DFT results

Compound  Space group  Case  Functional  Result  experiment
delta-titanium hydride  -  [111] axis strained uniaxially by -2.4%  PET-MAD-S 1.6 (machine-learned potential)  volume per atom 7 Å³ per atom  unstrained TiH2 (Fm-3m): volume = 7.25 Å³/atom (diffraction)
InCdScO4  #160  P = 7.5 GPa  r2SCAN  volume per atom 13 Å³ per atom  -
Cu2CsCl3  #63  +4.5% isotropic strain within the (001) plane  PBE  electron effective mass 0.43 mₑ  -
Al10NbW  #149  uniaxial [0001] strain of -3%, laterally clamped  PBEsol  average distance from each atom to its closest neighbor 2.705 Å; minimum first-shell distance around W 2.693 Å; longest W bond length in the first coordination shell 2.841 Å  -